DFT results

tetragonal gamma-lithium aluminium oxide / HSE06+D3 / lattice constant a 5.101 Å / lattice constant c 6.181 Å; vs measured: a = 5.169, c = 6.267 Å (γ)
Ce2O3 (P-3m1) / optB86b-vdW / lattice constant a 3.821 Å / lattice constant c 5.986 Å; vs measured: a = 3.888, c = 6.062 Å (hexagonal)
BiNbO4 (Pnna) / HSEsol / lattice constant a 5.637 Å / lattice constant b 11.627 Å / lattice constant c 4.957 Å; vs measured: a = 5.683, b = 11.717, c = 4.985 Å (diffraction, on the paper's own axes)
AlOCl (aluminum chloride oxide) (Pmmn, orthorhombic) / PBEsol / lattice constant a 3.139 Å / lattice constant b 3.638 Å / lattice constant c 8.344 Å; vs measured: a = 3.61, b = 3.62, c = 7.67 Å (diffraction, on the paper's own axes)
Ba (Im-3m) / revPBE+D3 / lattice constant a 4.954 Å; vs measured: a = 5.025 Å (cI2)
Co2TiGa (Fm-3m) / revPBE+D3 / lattice constant a 5.737 Å; vs measured: a = 5.85 Å
orthorhombic europic fluoride / r2SCAN / lattice constant a 6.665 Å / lattice constant b 7.053 Å / lattice constant c 4.415 Å; vs measured: a = 6.616, b = 7.013, c = 4.392 Å (diffraction, on the paper's own axes)
Ag2GeS3 (Cmc21, orthorhombic) / PBEsol / lattice constant a 11.683 Å / lattice constant b 6.894 Å / lattice constant c 6.431 Å; vs measured: a = 11.788, b = 7.075, c = 6.343 Å (300 K, synchrotron powder XRD, on the paper's own axes)